ordered Cs$_{1.5}$K$_{0.5}$LiP [Pm, no. 6] was studied in AM05, where its average volume per atom equals 33 A^3/atom. PbHgZn$_2$S$_4$ [R3m, no. 160] was studied in LDA, where its average volume per atom equals 23 A^3/atom. KO$_3$Cl phase I was studied in r2SCAN, where its average volume per atom equals 17 A^3/atom. Experiment gives it a volume of 17.05 Å³/atom (diffraction). Within HSE06, Gd$_3$InO [P$\bar{4}$m2, no. 115] is found to have an average volume per atom of 23 A^3/atom. Within r2SCAN, KLi$_2$LaP$_2$ [P$\bar{3}$m1, no. 164] is found to have an average volume per atom of 23 A^3/atom. VMo$_7$ [P4/mmm, no. 123] was studied in r2SCAN+SOC, where its average volume per atom equals 15 A^3/atom. Y$_2$Ir$_3$Ga [R$\bar{3}$m, no. 166] was studied in r2SCAN, where its average volume per atom equals 18 A^3/atom. Within optPBE-vdW, ZrTa$_2$C [Cmmm, no. 65] is found to have an average volume per atom of 16 A^3/atom. ordered GaI$_{0.5}$Cl$_{0.5}$Br$_2$ [P1, no. 1] was studied in rVV10, where its average volume per atom equals 29 A^3/atom. Within r2SCAN+D3(BJ), L21 NbRu$_2$Al is found to have an average volume per atom of 14 A^3/atom. Measurements on it find a volume of 14.43 Å³/atom (diffraction). Within LDA, Ag$_2$Cu$_3$Zn [P4/mmm, no. 123] is found to have an average volume per atom of 13 A^3/atom. Ru$_3$NiSi$_2$ [P$\bar{4}$m2, no. 115] was studied in r2SCAN+rVV10, where its average volume per atom equals 14 A^3/atom. RuIn3 [P42/mnm] (+1% biaxial strain in the (110) plane) was studied in HSE06, where its average volume per atom equals 23 A^3/atom. Within r2SCAN, Heusler TiRu2Al [Fm-3m] is found to have an average volume per atom of 14 A^3/atom. L11 PtCu (at 6 GPa) was studied in LDA, where its average volume per atom equals 13 A^3/atom. Within Tersoff (force field), zinc-blende Si$_{0.5}$Ge$_{0.5}$ (+0.5% biaxial strain in the (111) plane) is found to have an average volume per atom of 21 A^3/atom.